Computed values

formula & space group & functional & remark & volume [Å³ per atom] & measured \\
\hline
monoclinic FeAsO₄ & P2₁/c & PBEsol & not the ground state & 13 & volume 12.36 Å³/atom (diffraction) \\
ordered Nb₃Al₀.₅Ga₀.₅ & Pm3̄ & PBEsol & - & 17 & - \\
B2InP2As & Pmm2 & PET-OMat-S (machine-learned potential) & - & 16 & - \\
SrYAgSTe2 & Cmcm & r2SCAN & - & 28 & - \\
Mg₄Bi₂N & I4/mmm & r2SCAN & - & 20 & - \\
Rb₂MgClBr₃ & Immm & r²SCAN+D3(BJ) & - & 32 & - \\
NpAsTe & P4/nmm & PBEsol & - & 24 & - \\
CaMg₄Ge₃ & P4/mmm & PET-OMAD-S (machine-learned potential) & - & 22 & - \\
Mg₄PdPtH₈ & Cmmm & PBEsol & doubtful: it relaxed to a cell whose proportions differ from the given one's by over 8% & 9 & - \\
Cd₆S₂SeTe₃ & Cm & Stillinger-Weber (force field) & - & 30 & - \\
Na₂LiRh₃S₆ & R3̄ & PET-OMat-S (machine-learned potential) & - & 18 & - \\
Au8Ge & I4/mmm & r2SCAN & - & 18 & - \\
YBiMo₂N₆ & C2/c & PBEsol & - & 15 & - \\
Tl₂O₂ClBr & Pmm2 & SevenNet-0+D3(BJ) (machine-learned potential) & - & 23 & - \\
Sc2LiAlGa & Pmc21 & GAM & doubtful: it relaxed to a cell whose proportions differ from the given one's by over 8% & 19 & - \\
La₂LuScO₆ & P3m1 & HSE06 & - & 14 & - \\